Within GW (G₀W₀@PBE), calcium titanate in P4mm is found to have a calculated lowest direct band-gap energy E_dir of 4.635 eV. As measured, CaTiO3 (orthorhombic perovskite, Pnma) has a smallest direct gap of 3.5 eV (Gamma-Gamma, approximate). ScIn3O6 in P-3m1 (+0.8% uniaxial strain along [11-20]) was studied in LDA, where its calculated lowest direct band-gap energy E_dir equals 1.074 eV. Within HSE06, cubic SrTiO3 in Pm-3m is found to have a calculated lowest direct band-gap energy E_dir of 3.550 eV. As measured, it has a smallest direct gap of 3.75 eV (cubic perovskite, Γ-Γ). CdMg2Ge3O6 in Cm was studied in GGA-PBEsol, where its calculated lowest direct band-gap energy E_dir equals 1.432 eV. r-boron nitride was studied in GW (G₀W₀@PBE), where its calculated lowest direct band-gap energy E_dir equals 6.394 eV. Measurements on BN (hexagonal layered, P63/mmc) find a smallest direct gap of 6.36 eV (film, 300 K, photocurrent excitation spectroscopy). Within GW (G₀W₀@PBE), Zr2BiNaO6 in P4mm is found to have a calculated lowest direct band-gap energy E_dir of 3.817 eV. A freestanding sheet of CdSeMoO6 (biaxially strained in plane by +0.5%) was studied in LDA, where its calculated lowest direct band-gap energy E_dir equals 3.271 eV. Mg2CaSb2 in P-3m1 (cell parameters taken from CaMg2Bi2) was studied in HSE06@PBE, where its calculated lowest direct band-gap energy E_dir equals 1.934 eV. Within rSCAN, TiZrSn2O6 in P4mm is found to have a calculated lowest direct band-gap energy E_dir of 2.693 eV. Within AM05, HZO in P4/mmm is found to have a calculated lowest direct band-gap energy E_dir of 3.295 eV. rock-salt lithium hydride (-1% uniaxial strain parallel to [111]) was studied in HSE06@PBE, where its calculated lowest direct band-gap energy E_dir equals 3.979 eV. kyawthuite (bismuth antimonate) in C2/c ((001)-plane biaxial strain: +1%) was studied in HSE06@PBE (remark: doubtful: the k-points may have missed a band edge, or a crossing of bands), where its calculated lowest direct band-gap energy E_dir equals 4.327 eV. Within HSE06, AlBN2 in P-6m2 is found to have a calculated lowest direct band-gap energy E_dir of 4.291 eV. Within HSE06@PBE, elpasolite CLLC in Fm-3m (P = 1 GPa) (remark: doubtful: the result may have an error that comes from the set-up or the analysis) is found to have a calculated lowest direct band-gap energy E_dir of 8.335 eV. Al2GaSb3 in I-4m2 (-0.5% uniaxial strain parallel to [001]) was studied in GGA-PBE, where its calculated lowest direct band-gap energy E_dir equals 0.734 eV. Within HSE06@PBE, lithium indium oxide in P41212 is found to have a calculated lowest direct band-gap energy E_dir of 3.196 eV. Within HSE06@PBE, Zn3Hg3Mg2S8 in P3m1 ((0001)-plane biaxial strain: +2%) is found to have a calculated lowest direct band-gap energy E_dir of 1.306 eV. AlGaIn2P4 in Cm ((001)-plane biaxial strain: -1%) was studied in r²SCAN, where its calculated lowest direct band-gap energy E_dir equals 1.652 eV. Cd4Mg3SeTe6 in Cm ((001)-plane biaxial strain: +1%) was studied in GGA-PBEsol, where its calculated lowest direct band-gap energy E_dir equals 1.198 eV. zinc metasilicate in Cm was studied in PBE+D3(BJ), where its calculated lowest direct band-gap energy E_dir equals 0.873 eV. Within LDA, SiSSe in P3m1 is found to have a calculated lowest direct band-gap energy E_dir of 1.362 eV. Sb2SSeTe in R3m was studied in HSE06, where its calculated lowest direct band-gap energy E_dir equals 0.829 eV. Within GW (G₀W₀@PBE), Al3PAsSb in P3m1 (+2.25% shear deformation between [0001] and [11-20]) is found to have a calculated lowest direct band-gap energy E_dir of 1.303 eV. Within TPSS, Mg2CdHg2Te5 in I-4m2 is found to have a calculated lowest direct band-gap energy E_dir of 0.833 eV. Sn4S5Se3 in Cm was studied in HSEsol, where its calculated lowest direct band-gap energy E_dir equals 1.306 eV. As measured, SnS1.25Se0.75 (alloy, P-3m1) has an optical gap of 1.71 eV (300 K, piezoreflectance). CdBe3S3Se in R3m was studied in GGA-PBEsol, where its calculated lowest direct band-gap energy E_dir equals 0.975 eV. TiPbN2 in P3m1 was studied in HSE06, where its calculated lowest direct band-gap energy E_dir equals 1.085 eV. hexagonal delafossite copper scandium oxide was studied in GGA-PBE, where its calculated lowest direct band-gap energy E_dir equals 2.362 eV. In the lab, CuScO2 (3-layer polytype, R-3m) shows an optical gap of 3.88 eV (powder, UV-vis absorption spectra). HfTi2O6 in C222 (at 2 GPa) was studied in PBEsol0, where its calculated lowest direct band-gap energy E_dir equals 6.251 eV. Within GW (G₀W₀@PBEsol), wurtzite beryllium telluride is found to have a calculated lowest direct band-gap energy E_dir of 3.679 eV. In experiments on BeTe (F-43m), the smallest direct gap is 4.1 eV (298 K). WSSe in P-6m2 (cell parameters taken from ReSSe) was studied in PBE+rVV10L, where its calculated lowest direct band-gap energy E_dir equals 1.283 eV. As measured, WSSe (alloy, P63/mmc) has an optical gap of 1.77 eV (1 layer, micro-photoluminescence peak). Within LDA, SnSi3 in P-4m2 (+3% biaxial strain in (001), no Poisson relaxation) is found to have a calculated lowest direct band-gap energy E_dir of 0.377 eV.